First-principles data

Q: What does LDA give for InF₃ (space group No. 167) (biaxial ε_∥ = -1.5%, (0001) plane)?
A: The calculated smallest direct gap is 4.021 eV.
In the lab, unstrained InF3 (R-3c) shows a band gap of 8.2 eV.

Task: estimate the HSEsol result for FeSi-type RuGe.
Answer: calculated smallest direct gap 0.702 eV
In experiments on it, the band gap is 0.15 eV (B20 cubic, ceramic, electrical resistivity).

Q: What does LDA give for Sc₂AsPO₆ (space group No. 160)?
A: The calculated smallest direct gap is 3.321 eV.

Q: What does HSE06 give for Rb₃TaTe₄ (space group No. 217)?
A: The calculated smallest direct gap is 2.089 eV and the hole mass (harmonic mean over directions) is 0.894 m_e.

Q: What does HSE06 give for TlAlPAs (space group No. 8) (lattice parameters set to InAlPAs values)?
A: The calculated smallest direct gap is 1.087 eV.

Task: estimate the HSE06 result for AlB4As3P2 (space group Fmm2).
Answer: calculated smallest direct gap 0.829 eV

Task: estimate the DD-RSH-CAM result for Ag₂UO₄ (space group No. 139).
Answer: calculated smallest direct gap 3.948 eV

Task: estimate the HSE06 result for La₂YIn₃S₆ (space group No. 12).
Answer: calculated smallest direct gap 2.258 eV and hole mass (harmonic mean over directions) 0.331 m_e

Q: What does HISS+SOC give for AlAsSSe3 (space group P1)?
A: The calculated smallest direct gap is 2.640 eV.

Q: What does r2SCAN+rVV10 give for ordered Rb₂Na₀.₅Li₀.₅BP₂ (space group No. 8)?
A: The calculated smallest direct gap is 2.256 eV.

Q: What does SCAN give for In2SSe2 (space group I41md) (at 2 GPa)?
A: The calculated smallest direct gap is 1.822 eV.

Task: estimate the M06-SX result for Sr₂BaPBi (space group No. 123) (remark: doubtful: the gap is so narrow that the bands may be crossed or inverted).
Answer: calculated smallest direct gap 0.135 eV

Q: What does r2SCAN+rVV10 give for C₇H₄Br₂Se (space group No. 11)?
A: The calculated smallest direct gap is 1.131 eV.

Q: What does PBEsol give for C₁₆H₄F₆P₂O₂ (space group No. 2)?
A: The calculated smallest direct gap is 1.542 eV.

Task: estimate the HSEsol result for Y₃GaO₆ (space group No. 36) (biaxial ε_∥ = +2%, (001) plane).
Answer: calculated smallest direct gap 5.193 eV
In experiments on unstrained Y3GaO6 (Cmc21), the band gap is 5.49 eV (powder, UV-visible absorption).

Q: What does GW (G₀W₀@HSE06) give for CdZrSi₂O₇ (space group No. 5)?
A: The calculated smallest direct gap is 6.558 eV.